| Crystal | Space group | System | Functional | Result | observed |
|---|---|---|---|---|---|
| Zr3Ti4N7 | R3m | +1.5% uniaxial strain along [0001] | MACE-MPA-0 (machine-learned potential) | strain energy 2.346 meV per atom; uniaxial stress σ (positive in tension) 4.683 GPa | - |
| copper bismuth fluoride (CuBiF4) | R-3m, no. 166 | under an applied pressure of 2.5 GPa | HSE03 | calculated band gap 2.28 eV | - |
| manganese thallium telluride (Mn3TlTe3) | P63/m, no. 176 | - | DFT-PBEsol | electronic DOS in a window of about ±0.4 eV centered on the Fermi energy 0.669 states/eV per atom; near-E_F spin polarization 55.77 %; maximum spin magnetic moment on a single atom 1.099 Bohr magnetons | - |
| hexagonal zinc sulfide | - | -2.4% biaxial strain in (0001), no Poisson relaxation | DFT-PBEsol | strain energy 14.30 meV per atom; mean biaxial stress (tension positive) -4.951 GPa | - |
| C2Si3 | C2/m | - | MACE-MPA-0 (machine-learned potential) | average volume per atom 11.8 Å³ per atom | - |
| iron platinum boride (FePt3B4) | Pm, no. 6 | - | DFT-PBEsol | average volume per atom 9.9 Å³ per atom | - |
| sodium bismuth oxide (NaBiO2) | C2/c, no. 15 | - | DFT-PBE | density 6.789 g cm⁻³; average nearest-neighbor distance ⟨d_NN⟩ 2.213 Å; lattice parameter a 7.370 Å; b 7.335 Å; lattice constant c 5.979 Å; β angle of the conventional unit cell 127.0 ° | a = 7.392, b = 7.255, c = 5.882 Å (diffraction, on the paper's own axes) |
| HfGeSi4N8 | R3m | -2% biaxial strain in the (10-10) plane | DFT-r2SCAN | electron effective mass 0.38 m₀ | - |